Crystal, Space group, System, experiment, Functional, Remark, Result
InAs (indium arsenide), -, "(110)-oriented slab, about 9 Å thick, with Sb for the outermost As", -, DFT (PBEsol), -, mean NN distance 2.652 Å; thickness between the outermost atoms 7.530 Å; separation between a replacement atom and the closest atom in the rest of the thin film 2.764 Å
Mo2ReS6, Cm, -, -, rev-vdW-DF2, doubtful, average DOS within approximately ±0.4 eV of the Fermi level 0.417 states/eV per atom
PtPdSi(100) surface, #119, 8.1 Å film, -, DFT (PBE), -, electron work function 5.0 eV
β-Cu2HgI4, I-42m, "(101) surface, 11.1 Å film", -, DFT (PBEsol), -, γ_surf 0.2 J/m2
Y2Al2GeSi(010) surface, #38, 6.0 Å film, -, DFT (PBEsol), -, mean NN distance 2.719 Å; vertical distance between the film's topmost and bottommost nuclei 4.154 Å; smallest interatomic separation 2.617 Å
HfNiSi4(11-20) surface, #166, 5.5 Å film, -, PET-OMAD-S (machine-learned potential), -, γ_surf 1.6 J/m2
Al3As2Sb(11-20) surface, #156, 6.2 Å film, -, r2SCAN+rVV10, -, calculated bandgap 0.4 eV
Sn4S5Se3, #6, "free-standing 2D crystal, 1 layer", "bulk SnS1.25Se0.75 (alloy, P-3m1): optical gap 1.71 eV (300 K, piezoreflectance)", hybrid DFT (HSE06), -, calculated minimum direct energy gap 1.768 eV